DFT results

## rock-salt titanium carbide (Fm-3m, cubic), +1.6% isotropic strain within the (001) plane
optB88-vdW results
density of states within about 0.2 eV of the Fermi energy: 0.148 states/eV per atom
ħω_p (directional average): 3.499 eV
in-plane Drude plasma frequency: 3.519 eV
ħω_p,c: 3.459 eV
⟨ρλ⟩ (orientational average): 24.36 10⁻¹⁶ Ω m²
basal-plane resistivity scaling figure of merit (ρ<sub>0λ</sub>): 24.01 10⁻¹⁶ Ω m²

## Heusler TiNi<sub>2</sub>Sn, external pressure of 6 GPa
PBEsol results
density of states within about 0.2 eV of the Fermi energy: 0.628 states/eV per atom
average band velocity magnitude at E<sub>F</sub>: 3.171 10⁵ m/s
Hill-averaged shear modulus G<sub>H</sub>: 48.46 GPa
VRH-averaged elastic modulus E: 134.6 GPa
second-order elastic constant C<sub>11</sub>: 225.5 GPa
second-order elastic constant C<sub>12</sub>: 189.4 GPa

## NiCuAl<sub>2</sub> (P4/mmm, tetragonal)
r²SCAN results
density of states within about 0.2 eV of the Fermi energy: 0.222 states/eV per atom
average band velocity magnitude at E<sub>F</sub>: 9.121 10⁵ m/s
Hill-averaged shear modulus G<sub>H</sub>: 75.53 GPa
VRH-averaged elastic modulus E: 195.1 GPa
second-order elastic constant C<sub>11</sub>: 205.5 GPa
second-order elastic constant C<sub>12</sub>: 132.6 GPa

## TaW2Nb (Pmmm)
PBE results
density of states within about 0.2 eV of the Fermi energy: 0.713 states/eV per atom
average band velocity magnitude at E<sub>F</sub>: 6.509 10⁵ m/s

## CSi<sub>3</sub> (P-4m2, tetragonal)
PBEsol results
density of states within about 0.2 eV of the Fermi energy: 0.152 states/eV per atom
average band velocity magnitude at E<sub>F</sub>: 4.035 10⁵ m/s

## body-centered cubic niobium, -1% axial strain in the [110] direction
r²SCAN results
density of states within about 0.2 eV of the Fermi energy: 1.445 states/eV per atom
average band velocity magnitude at E<sub>F</sub>: 5.848 10⁵ m/s
ħω_p (directional average): 9.298 eV
⟨ρλ⟩ (orientational average): 3.929 10⁻¹⁶ Ω m²
E<sub>strained</sub> − E<sub>unstrained</sub>: 0.418 meV/atom
uniaxial stress (tension positive): -0.672 GPa
observed: unstrained Nb (Im-3m): plasma energy = 7.21 eV (from infrared Drude fit, optical), product of resistivity and mean free path = 3.7 10⁻¹⁶ Ω m² (the empirical constant of Goodman and Kuhn)

## ScAg<sub>2</sub> (I4/mmm, tetragonal)
r²SCAN results
density of states within about 0.2 eV of the Fermi energy: 0.357 states/eV per atom
average band velocity magnitude at E<sub>F</sub>: 5.629 10⁵ m/s

## fcc Ca (Fm-3m), +2% biaxial strain in the (111) plane
PBEsol results
density of states within about 0.2 eV of the Fermi energy: 1.296 states/eV per atom
average band velocity magnitude at E<sub>F</sub>: 3.781 10⁵ m/s
ħω_p,c: 3.669 eV
⟨ρλ⟩ (orientational average): 13.89 10⁻¹⁶ Ω m²
basal-plane resistivity scaling figure of merit (ρ<sub>0λ</sub>): 13.12 10⁻¹⁶ Ω m²
ρλ product along [001]: 15.73 10⁻¹⁶ Ω m²

## ZrWN (P3m1, trigonal)
PBE results
density of states within about 0.2 eV of the Fermi energy: 0.314 states/eV per atom
average band velocity magnitude at E<sub>F</sub>: 6.277 10⁵ m/s

## CrB-type CaSi (Cmcm), -0.8% biaxial strain in the (001) plane
PBE+D3 results
density of states within about 0.2 eV of the Fermi energy: 0.420 states/eV per atom
average band velocity magnitude at E<sub>F</sub>: 4.015 10⁵ m/s
E<sub>strained</sub> − E<sub>unstrained</sub>: 1.131 meV/atom
mean in-plane stress σ<sub>∥</sub> (positive = tensile): -1.014 GPa

## ZrGeSb (P4/nmm)
PBE+SOC results
density of states within about 0.2 eV of the Fermi energy: 0.339 states/eV per atom

## TaMo (P4/nmm, tetragonal)
r²SCAN results
density of states within about 0.2 eV of the Fermi energy: 0.580 states/eV per atom
average band velocity magnitude at E<sub>F</sub>: 7.288 10⁵ m/s